Calculated properties

orthorhombic CN (Pnnm, orthorhombic), gallium replacing nitrogen (GaN), 1/24 substitution / TM / calculated maximum gap around the Fermi energy: 2.978 eV / calculated energy gap between occupied and unoccupied states: 2.978 eV
triclinic In<sub>3</sub>Ga<sub>3</sub>P<sub>2</sub>As<sub>4</sub> (P1, triclinic) / r²SCAN+D3(BJ) / calculated maximum gap around the Fermi energy: 0.369 eV / calculated energy gap between occupied and unoccupied states: 0.369 eV
Rb2MgCdF6 (Fm-3m), Hg substituting for Cd, 1 in 4 / HSE06 / calculated maximum gap around the Fermi energy: 5.951 eV / calculated energy gap between occupied and unoccupied states: 5.951 eV
monoclinic Zn<sub>6</sub>S<sub>5</sub>Se (Cm, monoclinic) / B1WC / calculated maximum gap around the Fermi energy: 2.593 eV / calculated energy gap between occupied and unoccupied states: 2.593 eV
epsilon-indium monoselenide, carbon replacing selenium (CSe) (site 1 of 2), 1/16 substitution / r²SCAN+rVV10 / calculated maximum gap around the Fermi energy: 0.379 eV / calculated energy gap between occupied and unoccupied states: 0.318 eV; vs experiment: undoped InSe (P-6m2): band gap 1.31 eV (4 K, near-band-edge photoluminescence peak)
Mg2FeTaO6 (R3), Cl substituting for O (site 1 of 2), 2.38% Cl / r²SCAN (remark: not the ground state) / calculated maximum gap around the Fermi energy: 1.767 eV / calculated energy gap between occupied and unoccupied states: 0.000 eV
chalcopyrite silver aluminum disulfide, lithium replacing aluminum (LiAl), 1/10 substitution / PBEsol / calculated maximum gap around the Fermi energy: 1.822 eV / calculated energy gap between occupied and unoccupied states: 0.000 eV; vs experiment: undoped AgAlS2 (chalcopyrite, I-42d): band gap 3.13 eV
tetragonal Zn<sub>2</sub>SnSe<sub>4</sub> (I-4, tetragonal) / r²SCAN+rVV10 / calculated maximum gap around the Fermi energy: 1.255 eV / calculated energy gap between occupied and unoccupied states: 1.255 eV
orthorhombic LaS<sub>2</sub> (lanthanum disulfide) (Pnma, orthorhombic) / HSE06 / calculated maximum gap around the Fermi energy: 1.288 eV / calculated energy gap between occupied and unoccupied states: 1.288 eV
Al2Se3 (P3m1), neutral Se vacancy (site 2 of 3), 45-atom cell / LDA / calculated maximum gap around the Fermi energy: 0.820 eV / calculated energy gap between occupied and unoccupied states: 0.820 eV; vs experiment: undoped Al2Se3 (α): band gap 3.1 eV
Pt4S3Se5, neutral Se vacancy (site 3 of 5) in a sheet, 36-atom cell / HISS / calculated maximum gap around the Fermi energy: 0.961 eV / calculated energy gap between occupied and unoccupied states: 0.961 eV
Ag2CO3 (P21/m), Mo substituting for Ag, 1 in 12 / DD-RSH-CAM / calculated maximum gap around the Fermi energy: 1.275 eV / calculated energy gap between occupied and unoccupied states: 1.275 eV / total spin magnetic moment of the cell: 5 Bohr magnetons / maximum site-projected spin moment: 2.541 Bohr magnetons; vs experiment: undoped Ag2CO3 (monoclinic, P21/m): band gap 2.5 eV
monoclinic Mg<sub>6</sub>S<sub>5</sub>Se (C2/m, monoclinic), tellurium replacing selenium (TeSe), 1/6 substitution / GW (G0W0@r²SCAN) / calculated maximum gap around the Fermi energy: 3.886 eV / calculated energy gap between occupied and unoccupied states: 3.886 eV
monoclinic ordered Ga<sub>0.2</sub>Al<sub>0.8</sub>P<sub>0.8</sub>As<sub>0.2</sub> (Cm, monoclinic), neutral aluminum-on-phosphorus antisite defect (AlP) (site 2 of 4), 30-atom simulation cell / HSE12 / calculated maximum gap around the Fermi energy: 0.516 eV / calculated energy gap between occupied and unoccupied states: 0.000 eV / total spin magnetic moment of the cell: 2 Bohr magnetons / maximum site-projected spin moment: 0.233 Bohr magnetons
Al2PAs (Pca21), S substituting for As, 1 in 8 / DD-RSH-CAM / calculated maximum gap around the Fermi energy: 0.522 eV / calculated energy gap between occupied and unoccupied states: 0.434 eV / total spin magnetic moment of the cell: 1 Bohr magnetons / maximum site-projected spin moment: 0.099 Bohr magnetons
CsOsNO3 (Pnma) / HSE06 / calculated maximum gap around the Fermi energy: 4.501 eV / calculated energy gap between occupied and unoccupied states: 4.501 eV